Calculated properties

zinc-blende CdTe (F-43m) (+1.2% uniaxial strain along [001]) was studied in WC (remark: doubtful: it includes the strain energy of another functional's geometry), where its total energy per atom referenced to zero strain equals 0.036 meV atom⁻¹.
Ba2LaTaO6 (Pmm2, no. 25) (2 GPa) was studied in PBEsol, where its lowest q = 0 optical phonon frequency ν_opt (minus sign if imaginary) equals 33.42 cm-1, its direction-averaged optical dielectric constant equals 4.303 and its long-wavelength refractive index n∞ averaged over polarisation directions equals 2.075.
Within BKS (force field), SiO2 (Pna21, no. 33) (under uniaxial strain of -0.8% in the [001] direction) (remark: doubtful: it relaxed to a cell whose proportions differ from the given one's by over 8%) is found to have an average volume per atom of 14.8 Å3/atom. In experiments on unstrained SiO2 (P3221), the volume is 12.56 Å³/atom (298 K, diffraction).
Within r2SCAN, rocksalt RbH (Fm-3m, no. 225) is found to have an incompressibility of 12 GPa. When RbH (Fm-3m) is measured, the bulk modulus is 10 GPa (powder, high-pressure X-ray diffraction).